First-principles data

1. 3C-SiC (space group F-43m), at 10 GPa: GGA-PBEsol bulk modulus B 259 GPa [experiment: SiC (zinc-blende (B3, 3C), F-43m) at ambient pressure: bulk modulus 221 GPa (powder, 300 K, in situ synchrotron XRD)]
2. LiI (space group Fm-3m): GGA-PBEsol bulk modulus B 23 GPa [experiment: bulk modulus 17.1 GPa (rocksalt, 293 K)]